We ran r2SCAN on Ti₅Nb₄P in Cmcm and found that its density is 6.31 g/cm3, its E_hull (compound itself excluded from the hull) is 50 meV atom⁻¹, its cohesive energy Ec is 5.57 eV per atom and its total DOS at the Fermi energy is 1.16 per eV per atom.

When CuHgGaSe₃ in C222₁ is calculated with HSE06, the computed smallest direct gap is 0.67 eV.

When Li₇Si₂ in P3̄m1 is calculated with PBE, the computed energy gap is 0.0 eV.

We ran HSE06 on Bi2SiO4Cl2 in C2/c and found that its computed smallest direct gap is 4.20 eV.

When MgCrSi₂ in P4/mmm is calculated with r2SCAN, the net spin moment is 0.0 μ_B/atom.

We ran r2SCAN on Ba₂Nb₅O₉ in P4/mmm and found that its density is 6.86 g/cm3, its E_hull (compound itself excluded from the hull) is -11 meV atom⁻¹, its cohesive energy Ec is 6.68 eV per atom and its total DOS at the Fermi energy is 0.14 per eV per atom.

We ran r²SCAN+rVV10 on Ba(OH)2·H2O in Cm and found that its formation enthalpy is -1.6 eV per atom. Experiment gives Ba(OH)2(H2O) (phase not stated) a formation enthalpy of -299 kcal/mol (298 K).

We ran r2SCAN on CrNi₂H₂ in C2/m and found that its formation enthalpy is 0.0 eV per atom.

We ran r2SCAN on Ba₂SrMoO₆ in C2/m and found that its formation enthalpy is -2.9 eV per atom.

We ran r2SCAN on Na₂CuCoF₆ in P1 and found that its net spin moment is 0.2 μ_B/atom.

When Ca2CrO4Cl in Pbcm is calculated with r²SCAN+U, the mean atomic volume is 15 Å3/atom. In experiments on it, the volume is 15.31 Å³/atom (diffraction).

When Cs2NaFe3O6 in P21 is calculated with r2SCAN, the mean atomic volume is 17 Å3/atom.

When Tl₃FeCl₅ in I4/mcm is calculated with PBE, the mean atomic volume is 30 Å3/atom. When it is measured, the volume is 28.89 Å³/atom (diffraction).

When Mn₂Rh₄Se₃S₅ in Cm is calculated with r2SCAN, the formation enthalpy is -0.7 eV per atom.

We ran PBE on AlTaO4 in P2/c and found that its density is 7.29 g/cm3, its E_hull (compound itself excluded from the hull) is 28 meV atom⁻¹ and its cohesive energy Ec is 6.91 eV per atom. Experimentally, AlTaO4 (alumotantite, Pbcn) has a density of 7.47 g/cm³.

When Pb₂Bi₂O₄S in P2/m is calculated with rev-vdW-DF2, the mean atomic volume is 22 Å3/atom.

We ran r2SCAN on Li₅Ca₂Zr₃N₇ in R3m and found that its mean atomic volume is 11 Å3/atom.

When SrIrGa in Imma is calculated with r2SCAN, the net spin moment is 0.0 μ_B/atom.

When KVCl₃ in P6₃/mmc is calculated with r²SCAN+rVV10, the density is 2.72 g/cm3, the E_hull (compound itself excluded from the hull) is -16 meV atom⁻¹ and the cohesive energy Ec is 3.96 eV per atom.

When Fe₂P (diiron phosphide) in P6̄2m is calculated with PBE, the shear modulus μ is 93 GPa and the Young's modulus is 245 GPa.

We ran HSE06 on Cs2KBiF6 in I4/m and found that its computed energy gap is 6.4 eV.

When TcMnGa2 in Fm-3m is calculated with PBE, the maximum atomic magnetic moment μ_max is 2.94 Bohr magnetons, the μ0M is 0.63 T, the Fermi-level spin polarization magnitude is 32 % and the lowest energy among non-FM spin configurations, referenced to FM is 17 meV per magnetic atom.

When CsIF₆ (cesium hexafluoroiodate(V)) in R3̄ is calculated with PBE, the mean atomic volume is 22 Å3/atom.

We ran HSEsol on CsMg₄P₃ in R3̄m and found that its formation enthalpy is -0.7 eV per atom.